DFT (LDA) run on ZnCdBe2Te3Se(010) (Cm), 8.2 Å film finished: CBM depth below vacuum = 3.55 eV
DFT-PBE run on zinc-blende MgO(110), 6.4 Å film finished: CBM depth below vacuum = 2.56 eV [observed: MgO (rocksalt, Fm-3m): electron affinity = 0.85 eV (300 K)]
DFT-HSE06 run on SnBaPCl (R3m), two-dimensional structure, 1 layer (remark: doubtful) finished: CBM depth below vacuum = 3.38 eV
HSE06@PBE run on PbMgS2(010) (Pmmn), 14.2 Å film finished: CBM depth below vacuum = 3.03 eV
DFT-PBEsol run on zinc-blende BP(110) (F-43m), 14.4 Å film finished: CBM depth below vacuum = 5.22 eV
DFT-PBEsol run on GeSb2S2Te2 (R3m), sheet, 1 layer (remark: doubtful) finished: CBM depth below vacuum = 5.89 eV
DFT-r2SCAN run on TiSiN2O(010) (Cc), 11.6 Å film finished: CBM depth below vacuum = 3.16 eV
PBE0@PBE run on Ga5InAs6(010) (Cm), 6.1 Å film finished: CBM depth below vacuum = 4.29 eV
DFT (LDA) run on K4HfCS6 (Imm2), (010) surface, 17.0 Å film finished: CBM depth below vacuum = 2.90 eV
RPBE run on cubic Li2S(110), 10.1 Å film finished: CBM depth below vacuum = 1.23 eV
SCAN run on alpha-GeSe, two-dimensional structure, 3 layers finished: CBM depth below vacuum = 3.68 eV [observed: GeSe (Pnma): electron affinity = 4.27 eV (ionisation energy less the band gap)]
DFT-PBEsol run on antifluorite SnMg2(111) (Fm-3m), 3.9 Å film finished: CBM depth below vacuum = 3.33 eV